Calculated properties

Compound  Space group  System  Functional  Remark  Result  experiment
Sc3Pd2  P4/mbm  (100) surface, 7.3 Å film  r2SCAN  -  WF 3.59 eV  -
Cs2AgNbS4  P-1  Au substituting for Ag, 1 in 4  HSE06  -  theoretical largest spacing between adjacent energy levels near the Fermi level 3.065 eV; theoretical occupied-unoccupied gap 3.065 eV  -
Ca₂PtO₄ (100) surface  Pbam  d_slab = 14.3 Å  HSE06  -  E_vac − E_VBM 5.20 eV  -
BaFe2H6  -  (10-11) film, about 9 Å thick (on the ordered crystal's own axes)  vdW-DF-cx  -  DOS near EF (about ±0.2 eV) 0.239 states/eV per atom; spin polarisation near the Fermi level -39.83 %; highest spin moment of any atom 2.656 μB  -
TaNbMo₂S₈  Pmm2  neutral vacant Mo site (Va_Mo) (site 1 of 2), 24 atoms per supercell  rVV10  -  mean radial displacement of the defect's first coordination shell (positive outward) 0.041 Å; largest atomic shift in the host crystal 0.076 Å  -
TiWCu  P4/nmm  -  PET-OMat-S (machine-learned potential)  -  K0 177 GPa  -
LiSrAs (010) surface  Pnma  d_slab = 9.0 Å  PBEsol  -  CBM depth below vacuum 2.09 eV  -
MgCd5Se2Te4  P3m1  neutral Se vacancy (site 1 of 2), 36-atom cell, from the pure elements  PET-OMat-S (machine-learned potential)  -  formation energy E_f 2.80 eV  -
delta′-NbN  P63/mmc  Si substituting for Nb, 1 in 18  GAM  doubtful: it includes the strain energy of another functional's geometry  ΔE_sub 3.46 eV  -
CaGeO₃ wollastonite  -  substitutional Te on the Ge site (Te_Ge) (site 2 of 3), 1 in every 6 substituted  DD-r2SCANH  -  theoretical largest spacing between adjacent energy levels near the Fermi level 6.128 eV; theoretical occupied-unoccupied gap 6.128 eV  -
Mn₂CoS₃O₃  Cm  -  r2SCAN+rVV10  -  ρ_calc 4.295 g/cm^3; mean nearest-neighbor separation 2.029 Å; cell length a 13.41 Å; b 3.031 Å; unit-cell parameter c 6.159 Å; conventional unit cell angle β 104.8 degrees  -
ordered Ga₀.₅Al₀.₅P  C2  substitutional Pb on the Ga site (Pb_Ga) (site 3 of 3), 1 in every 9 substituted  r2SCAN  -  ΔE_sub 2.39 eV  -
WMn₂Al (110) surface  Fm3̄m  d_slab = 8.3 Å  r2SCAN  doubtful: it includes the strain energy of another functional's geometry  γ_surf 1.77 J/m^2  -
SrRu₂O₆ (101̄1) surface  P6₃/mcm  d_slab = 4.1 Å  HSE06  -  theoretical electronic band gap 0.69 eV  bulk SrRu2O6 (P-31m): band gap 0.4 eV (single crystal, 10 K, Ru L3 RIXS)
Mn₂Fe₂PdNi₅  Pmmm  -  PBEsol  -  Poisson's ratio (Voigt–Reuss–Hill average) 0.291; polycrystalline longitudinal sound velocity 5.350 km/s; polycrystalline transverse sound velocity 2.905 km/s; Debye temperature (elastic) 428.9 K  -
NiAgCu₄ (101̄0) surface  P3̄m1  d_slab = 9.0 Å  PBEsol  -  WF 4.69 eV  -
CaLaCo₄P₄  P4/mmm  -  PBEsol  -  net spin moment 0.20 μB per atom  -
wurtzite CdS  P6₃mc  substitutional Ni on the Cd site (Ni_Cd), 1 in every 18 substituted  r2SCAN  doubtful: the run may have ended in a false, metastable or unconverged electronic or spin state  theoretical largest spacing between adjacent energy levels near the Fermi level 0.582 eV; theoretical occupied-unoccupied gap 0.000 eV  undoped CdS (P63mc): band gap 2.58 eV (at 1.3 K)
TaRh2Zn  I4/mmm  Hg substituting for Zn, 1 in 8  r2SCAN+SOC  -  DOS near EF (about ±0.4 eV) 0.320 states/eV per atom  -
La₂Pd₃Zn₆ (101̄0) surface  P6̄2m  d_slab = 19.8 Å  r2SCAN  -  γ_surf 1.12 J/m^2  -
Ir3Ni  P4/mmm  (110) surface, 5.7 Å film  vdW-DF-cx  doubtful: it includes the strain energy of another functional's geometry  γ_surf 3.55 J/m^2  -
BaMn3As3  P63/m  (0001) surface, 10.2 Å film  EV93  doubtful  DOS near EF (about ±0.2 eV) 0.704 states/eV per atom; spin polarisation near the Fermi level 19.48 %; highest spin moment of any atom 1.030 μB  -
AgCu₂Al₄  R3̄m  -  PBEsol  -  DOS near EF (about ±0.2 eV) 0.290 states/eV per atom  -
KCr₃S₅  C2/m  -  HISS  not the ground state  theoretical largest spacing between adjacent energy levels near the Fermi level 2.120 eV; theoretical occupied-unoccupied gap 2.120 eV; highest spin moment of any atom 3.023 μB  -
TaVMn₂Ir₂Al₂  P4̄m2  neutral Mn on the vanadium site (Mn_V), 32-atom supercell, referenced to the pure elements  PBEsol  -  formation energy E_f 0.74 eV  -
Ti₃Nb₂C₄ (001) surface  C2/m  d_slab = 19.6 Å  PET-OMat-S (machine-learned potential)  -  γ_surf 1.93 J/m^2  -
MgCN₂ (101̄0) surface  R3̄m  d_slab = 5.6 Å  r2SCAN  doubtful: the cells may differ in a second way, such as a distortion that only some of them made, so their differences needn't come from the stated change  γ_surf 1.20 J/m^2  -
SrScSb  P4/nmm  neutral native Sr interstitial (Srᵢ), 24-atom supercell, referenced to the pure elements  optB88-vdW  doubtful: it includes the strain energy of another functional's geometry  formation energy E_f 3.27 eV  -
Hf2ZrIrN  Cmcm  Sn substituting for Ir, 1 in 6  r2SCAN  -  DOS near EF (about ±0.4 eV) 0.514 states/eV per atom  -
Al₂TaNbO₈  Cm  substitutional N on the O site (N_O) (site 8 of 8), dopant: N, 6.25%  HSE06  -  theoretical largest spacing between adjacent energy levels near the Fermi level 2.563 eV; theoretical occupied-unoccupied gap 2.563 eV; cell spin magnetic moment 1 μB; highest spin moment of any atom 0.595 μB  -
CoTl₂GeO₆  R3  substitutional Pb on the Tl site (Pb_Tl) (site 2 of 2), 1 in every 8 substituted  PBEsol  doubtful: two programs disagree under PBEsol  ΔE_sub -0.65 eV  -
Ta₂VFe₃  P6₃/mmc  -  PBEsol  -  mean atomic volume 12.9 Å³/atom  -